Calculated properties

1T-TiS2 (space group P-3m1, #164) (applied [1-100]–[11-20] shear of +2.4%) was studied in rVV10, where its density of states within about 0.2 eV of the Fermi level equals 0.150 states/eV per atom, its mean Fermi velocity equals 2.473 10⁵ m/s, its energy relative to the unstrained cell equals 1.844 meV/atom and its shear stress equals 1.273 GPa.

Within PET-MAD-S 1.6 (machine-learned potential), Sr2Mg2Ag4Al3In (space group Cm, #8) is found to have a formation energy of -0.26 eV/atom.

Ag2HgSnSTe3 (space group Cm, #8) was studied in r2SCAN meta-GGA, where its volume equals 31.4 Å³/atom.

Within r2SCAN meta-GGA, Mg2Hg4S3Se3 (space group P2/m, #10) is found to have a calculated band gap of 0.00 eV.

BaCdSn (space group P63/mmc, #194) was studied in r2SCAN meta-GGA, where its lattice constant a equals 4.950 Å, its lattice constant c equals 9.739 Å, its density equals 5.921 g/cm³ and its mean distance to the nearest neighbour equals 3.157 Å.

L12 Cu3Pt was studied in DFT (PBEsol), where its density of states within about 0.4 eV of the Fermi level equals 0.486 states/eV per atom and its highest zone-centre vibration of the computed cell equals 254.9 cm⁻¹.

Sr2LaNbO6 (space group C2/m) was studied in HSE06 hybrid DFT, where its mean distance from the La site to its 6 nearest neighbours equals 2.380 Å.

Within HSE06 hybrid DFT, Tl2NiBr5 (space group I4mm, #107) is found to have a formation energy of -0.78 eV/atom.

LaSbO4 (space group I41/a, #88) was studied in r2SCAN+D3(BJ), where its volume equals 14.2 Å³/atom.

V (space group Im-3m, #229) was studied in DFT-LDA, where its density of states within about 0.4 eV of the Fermi level equals 1.595 states/eV per atom, its Drude plasma energy (mean over directions) equals 8.768 eV and its resistivity times mean free path, ρλ (mean over directions) equals 3.233 10⁻¹⁶ Ω m². In experiments on it, the plasma energy is 5.16 eV (Drude fit by eye to infrared optical constants).

TaP2 (space group Immm, #71) was studied in HSE06 hybrid DFT, where its density of states within about 0.2 eV of the Fermi level equals 0.077 states/eV per atom.

Within LAK, RuNiCuAl2 (space group I4mm, #107) (uniaxial [110] strain of +2.4%, laterally clamped) is found to have a density of states within about 0.2 eV of the Fermi level of 0.433 states/eV per atom.